{"formula": "CaBiBO4", "sg": "C2/m", "xc": "HISS", "computed band gap [eV]": 5.37}
{"formula": "Ge2 N2 O1", "sg": "Cmc21, #36", "case": "+3% axial strain in the [010] direction", "xc": "PBEsol", "computed band gap [eV]": 2.72}
{"formula": "tetragonal GeO2", "case": "+2% equibiaxial strain in (110), other strain components zero", "experiment": "unstrained GeO2 (rutile, P42/mnm): band gap = 4.68 eV (10 K, optical absorption)", "xc": "PBEsol+SOC", "computed band gap [eV]": 1.08}
{"formula": "4H-ZnS", "sg": "P63mc, #186", "case": "at a pressure of 2.5 GPa", "experiment": "ZnS (4H, P63mc) at ambient pressure: band gap = 3.85 eV", "xc": "r²SCAN", "computed band gap [eV]": 2.90}